{"formula": "TiO2-II", "sg": "Pbcn, No. 60", "case": "(001) face, 4.9 Å slab", "xc": "DFT-LDA", "ionization potential (IP) [eV]": 7.25, "lab value": "TiO2 (P42/mnm): ionisation energy 7.36 eV (single crystal, (001) face, photoelectron spectroscopy)"}
{"formula": "HfO2", "sg": "P42/nmc, No. 137", "case": "(100) face, 9.0 Å slab", "xc": "PBE+rVV10L", "ionization potential (IP) [eV]": 5.09}
{"formula": "tetragonal BaFe2As2", "sg": "I4/mmm", "case": "(100) surface, 4.0 Å film", "xc": "DFT (PBE)", "remark": "doubtful", "ionization potential (IP) [eV]": 4.38}
{"formula": "GaAl2Sb3", "sg": "P3m1, No. 156", "case": "(11-20) face, 8.8 Å slab", "xc": "LAK", "ionization potential (IP) [eV]": 4.93}
{"formula": "Al2SeS", "sg": "P3m1", "case": "sheet, 1 layer", "xc": "HSE06@PBE", "remark": "doubtful", "ionization potential (IP) [eV]": 6.58}
{"formula": "ordered Ga0.5Al0.5As", "sg": "P3m1, No. 156", "case": "(11-20) face, 4.0 Å slab", "xc": "HSE06@PBE", "ionization potential (IP) [eV]": 6.04}
{"formula": "In2PAs", "sg": "R3m", "case": "(11-20) surface, 6.4 Å film", "xc": "PBEsol+D3(BJ)", "ionization potential (IP) [eV]": 5.10}
{"formula": "ordered Sr0.5Ca0.5F2", "sg": "P4/mmm, No. 123", "case": "(101) face, 12.9 Å slab", "xc": "PBE+D3(BJ)", "ionization potential (IP) [eV]": 7.83}
{"formula": "ZrO2", "sg": "Pca21, No. 29", "case": "(100) face, 10.4 Å slab", "xc": "WC", "ionization potential (IP) [eV]": 7.35}
{"formula": "ordered Ga0.2Al0.8P", "sg": "R3m, No. 160", "case": "(11-20) face, 7.7 Å slab", "xc": "r2SCAN meta-GGA", "ionization potential (IP) [eV]": 5.96}
{"formula": "SnSi2C3", "sg": "Imm2, No. 44", "case": "(100) face, 8.1 Å slab", "xc": "DFT (PBE)", "ionization potential (IP) [eV]": 4.97}
{"formula": "B2NP", "sg": "R3m, No. 160", "case": "(11-20) face, 8.7 Å slab", "xc": "r2SCAN meta-GGA", "ionization potential (IP) [eV]": 5.01}